First-principles data

MgCsCl3 (space group R-3m, #166)
functional: PBE0@PBE
calculated band gap: 7.19 eV
measured: MgCsCl3 (P63/mmc): band gap 8.5 eV

PdCuSi4 (space group R-3m)
functional: PET-OMat-S (machine-learned potential)
volume per atom: 15.6 Å3/atom

beta-MgCl2 (space group P-3m1), sheet, 4 layers
functional: HSE06@PBE
CBM depth below vacuum: 1.98 eV

BiSbTe3 (space group R3m, #160), sheet, 2L
functional: DFT (LDA)
calculated band gap: 0.47 eV

CdPdHf4 (space group C2/m, #12)
functional: DFT-PBEsol
DOS near E_F (about ±0.2 eV): 0.519 states/eV per atom

ZnMgSiGeO6 (space group R3, #146)
functional: DFT-PBE
mass per unit volume: 4.877 g/cm^3
mean nearest-neighbour distance: 1.870 Å
unit-cell parameter a: 4.924 Å
cell length c: 13.93 Å
mean Ge–neighbor distance (6 nearest neighbors): 1.922 Å
mean Si–neighbor distance (6 nearest neighbors): 1.829 Å

Sc3InN4 (space group C2/m)
functional: PET-OMat-S (machine-learned potential)
volume per atom: 11.9 Å3/atom

2H-MoS2 (space group P63/mmc, #194)
functional: DFT (LDA)
calculated largest spacing between adjacent energy levels near the Fermi level: 0.806 eV
calculated HOMO-LUMO energy gap ΔE_HL: 0.806 eV

4H-Ag (space group P63/mmc), (0001) surface, 4.7 Å film
functional: DFT-PBE
remark: doubtful
DOS near E_F (about ±0.2 eV): 0.301 states/eV per atom

Ti2RuAl3 (space group I-4m2)
functional: WC
DOS near E_F (about ±0.4 eV): 0.540 states/eV per atom

Rh2LiSi2 (space group P4/mbm, #127), Vac_Rh[0], supercell size: 30 atoms
functional: DFT (LDA)
DOS near E_F (about ±0.4 eV): 0.278 states/eV per atom

PbSnO2 (space group P4/nmm), sheet, 2 layers
functional: DFT (LDA)
calculated smallest direct gap: 2.128 eV

MnTiBa2Sb4 (space group I-4m2, #119)
functional: DFT (r2SCAN)
remark: doubtful
DOS near E_F (about ±0.2 eV): 0.458 states/eV per atom
DOS spin polarization near E_F: -85.88 %
largest local spin magnetic moment μ_spin: 4.021 μ_B

PbSiO3 (space group Pm-3m), neutral Si-on-Pb antisite, 40-atom cell, from the pure elements
functional: SevenNet-0 (machine-learned potential)
energy of formation: 2.21 eV

ordered Si0.125Ge0.875 (space group P-43m, #215)
functional: r²SCAN+rVV10
remark: doubtful: it includes the strain energy of another functional's geometry
alloy formation energy referenced to the Fd-3m phases of silicon and germanium: 5.484 meV atom⁻¹

Ni2GeO4 (space group Fd-3m)
functional: PBE+U
remark: doubtful
largest local spin magnetic moment μ_spin: 1.786 μ_B
measured: ordered moment 2.2 μB (spinel, for Ni, neutron diffraction)

hexagonal La2O2S (space group P-3m1)
functional: SevenNet-0 (machine-learned potential)
E_form: -3.20 eV per atom
measured: formation enthalpy -1724 kJ/mol (powder, average of compiled experimental values)

GeSi2N4 (space group I-42d, #122)
functional: PET-OMat-S (machine-learned potential)
volume per atom: 10.4 Å3/atom

ordered Cd0.25Zn0.75O (space group Cm, #8), (010)-oriented surface, 8.3 Å thick film
functional: WC
calculated band gap: 0.99 eV
measured: Cd0.25Zn0.75O (alloy, P63mc): band gap 2.46 eV (film, near-band-edge luminescence)

Ti2CN (space group P4/mmm, #123), (110)-oriented surface, 4.2 Å thick film
functional: DFT-PBEsol
DOS near E_F (about ±0.2 eV): 0.375 states/eV per atom

Ga2NAs, (11-20) film, thickness: approx. 7 Å, indexing: ordered cell, substitution: Sb for outermost As
functional: WC
ionization energy: 4.64 eV

Sr (space group Im-3m)
functional: DFT-PBE
volume per atom: 53.8 Å3/atom
measured: Sr (Fm-3m): volume 56.32 Å³/atom (diffraction)

NiPdSi2 (space group Pmn21, #31)
functional: DFT (LDA)
remark: doubtful: it includes the strain energy of another functional's geometry
E_form: -0.55 eV per atom

CuAuLi4Sb2 (space group R3m, #160), (11-20)-oriented surface, 11.3 Å thick film
functional: HSE06+D3(BJ)
calculated smallest direct gap: 0.442 eV

M'-TaYO4, (010)-oriented surface, 5.4 Å thick film
functional: DFT-PBEsol
ionization energy: 7.69 eV

Al2O3 (space group R3m, #160), (11-20)-oriented surface, 9.1 Å thick film
functional: DFT (r2SCAN)
CBM depth below vacuum: 2.85 eV
measured: Al2O3 (phase not stated): electron affinity 1.92 eV

α-SnSe (space group Pnma), sheet, 1 layer
functional: DFT-PBE
calculated band gap: 0.92 eV
measured: SnSe (alpha phase, Pnma): band gap 1.4 eV (few layers, film, 6 layers, 4.2 K, scanning tunneling spectroscopy)

eta2-CuAl
functional: DFT-PBE
mean Cu–neighbor distance (10 nearest neighbors): 2.582 Å

Au2PTe3I2 (space group Pm, #6), Se_Te (site 3 of 3), (001) biaxial strain ε_∥ = -1% (ordered-cell indexing), 16.7% Se
functional: DFT-PBE
remark: doubtful
DOS near E_F (about ±0.4 eV): 0.363 states/eV per atom

SnWO4 (space group Cmmm, #65), (100)-oriented surface, 3.4 Å thick film
functional: PET-OMat-S (machine-learned potential)
surface energy γ: 1.70 J m-2

CaHfSi2 (space group Amm2), (010) surface, 8.0 Å film
functional: rVV10
remark: doubtful: it includes the strain energy of another functional's geometry
surface energy γ: 1.58 J m-2

GaYO3 (space group R3c, #161)
functional: DFT (r2SCAN)
longitudinal wave velocity of the polycrystalline aggregate: 6.450 km s⁻¹
transverse elastic wave velocity in the polycrystal: 3.541 km s⁻¹
Debye temperature from elastic constants: 525.4 K